compound & symmetry & case & method & remark & result & measured \\
\hline
CaTiGeO5 & C2/c, No. 15 & - & SOGGA11 & - & calculated widest gap near the Fermi level 3.010 eV; calculated gap between filled and empty levels 3.010 eV & - \\
cesium gold telluride (CsAuTe) & Pmma, No. 51 & neutral Cs-on-Au antisite, 24-site supercell & evGW0@PBEsol & - & calculated widest gap near the Fermi level 2.398 eV; calculated gap between filled and empty levels 2.398 eV & - \\
triclinic NbS3 & - & Ge atom occupying a S lattice site (site 4 of 6), on 1 of 24 sublattice sites & GFN1-xTB (tight binding) & doubtful & calculated widest gap near the Fermi level 0.365 eV; calculated gap between filled and empty levels 0.365 eV & undoped NbS3 (P-1): band gap = 1.0 eV (photoconduction edge) \\
double perovskite Rb2NaInF6 & - & neutral Rb self-interstitial, 30-site supercell & HSE06 & doubtful: a missing or small moment may come from starting with too little spin, or none & calculated widest gap near the Fermi level 5.860 eV; calculated gap between filled and empty levels 0.000 eV & - \\
MgZn5S5Se & R3m, No. 160 & - & r2SCANh & - & calculated widest gap near the Fermi level 2.795 eV; calculated gap between filled and empty levels 2.795 eV & - \\
Pb8S3SeTe4 & R-3m, No. 166 & neutral Se-on-S antisite, 32-site supercell & r2SCAN50 & - & calculated widest gap near the Fermi level 2.710 eV; calculated gap between filled and empty levels 2.710 eV & - \\
B6PAs3Sb2 & P3m1, No. 156 & Si atom occupying an As lattice site (site 1 of 3), on 1 of 12 sublattice sites & HSE06 & - & calculated widest gap near the Fermi level 0.989 eV; calculated gap between filled and empty levels 0.000 eV & - \\
α-cristobalite GeO2 & P41212 & Nb substituting for Ge, 1 in 8 & HSE06 & - & calculated widest gap near the Fermi level 5.401 eV; calculated gap between filled and empty levels 0.000 eV & undoped GeO2 (rutile, P42/mnm): band gap = 4.68 eV (10 K, optical absorption) \\
Cs2SrMgBi2 & P-4m2 & neutral Sr vacancy, 24-atom cell & DD-r2SCANH & doubtful & calculated widest gap near the Fermi level 0.323 eV & - \\
rhombohedral double perovskite Ba2BiTaO6 & - & - & HSE03 & - & calculated widest gap near the Fermi level 3.409 eV; calculated gap between filled and empty levels 3.409 eV & Ba2BiTaO6 (R-3): band gap = 3.2 eV (film, 40 nm, optical absorption) \\
sodium thallium indium sulfide (Na2TlInS4) & P2/m, No. 10 & Zn atom occupying a Tl lattice site, on 1 of 4 sublattice sites & HSE06 & - & calculated widest gap near the Fermi level 1.611 eV; calculated gap between filled and empty levels 0.000 eV & - \\
In5Ga3P4As4 & R3m & Si substituting for P (site 3 of 4), 1 in 12 & HSE06 & - & calculated widest gap near the Fermi level 0.607 eV; calculated gap between filled and empty levels 0.000 eV & - \\
cesium scandium fluoride (CsSc2F7) & Cmmm, No. 65 & neutral F vacancy (site 3 of 3), 30-site supercell & HSE06 & doubtful: the run may have ended in a false, metastable or unconverged electronic or spin state & calculated widest gap near the Fermi level 7.870 eV; calculated gap between filled and empty levels 0.000 eV; largest spin moment on one atom 0.162 μB & - \\
thortveitite (Sc2Si2O7) & - & Ni atom occupying a Sc lattice site, on 1 of 6 sublattice sites & HSE06 & doubtful: the run may have ended in a false, metastable or unconverged electronic or spin state & calculated widest gap near the Fermi level 2.130 eV; calculated gap between filled and empty levels 1.220 eV; net spin moment of the cell 1 μB; largest spin moment on one atom 1.142 μB & - \\
Ruddlesden–Popper Sr3Ti2O7 & - & - & WC & - & calculated widest gap near the Fermi level 1.866 eV; calculated gap between filled and empty levels 1.866 eV & band gap = 3.14 eV (powder, UV-visible diffuse reflectance) \\
Pb4Cd2Se3Te3 & Cm & neutral Te vacancy (site 3 of 3), 36-atom cell & r2SCAN & - & calculated widest gap near the Fermi level 0.351 eV; calculated gap between filled and empty levels 0.351 eV & - \\
ScOF & P41212, No. 92 & - & HSE06 & - & calculated widest gap near the Fermi level 6.181 eV; calculated gap between filled and empty levels 6.181 eV & - \\
NiAs-type MgTe & P63/mmc, No. 194 & In atom occupying a Mg lattice site, on 1 of 24 sublattice sites & optB86b-vdW & - & calculated widest gap near the Fermi level 0.325 eV; calculated gap between filled and empty levels 0.000 eV & undoped MgTe (F-43m): band gap = 3.6 eV \\
8H-ZnS & P63mc, No. 186 & - & r2SCANh & - & calculated widest gap near the Fermi level 3.400 eV; calculated gap between filled and empty levels 3.400 eV & band gap = 3.83 eV (8H) \\
Cd6STe5 & P3m1, No. 156 & - & HSE06 & - & calculated widest gap near the Fermi level 1.199 eV; calculated gap between filled and empty levels 1.199 eV & - \\
Al3P2Sb & Imm2 & - & DSH & - & calculated widest gap near the Fermi level 1.486 eV; calculated gap between filled and empty levels 1.486 eV & - \\
hafnium sulfide (HfS3) & P21/m, No. 11 & Bi atom occupying a Hf lattice site, on 1 of 8 sublattice sites & LDA & - & calculated widest gap near the Fermi level 0.868 eV & undoped HfS3 (ZrSe3 type, P21/m): optical gap = 2.8 eV (optical absorption) \\
6H-Ba3SrTa2O9 & - & N atom occupying an O lattice site (5-fold site), on 1 of 18 sublattice sites & HSE06 & doubtful & calculated widest gap near the Fermi level 2.161 eV & - \\
NaBaGaF6 & P312 & neutral O interstitial, 27-atom cell & HSE06 & - & calculated widest gap near the Fermi level 6.593 eV; calculated gap between filled and empty levels 6.593 eV & - \\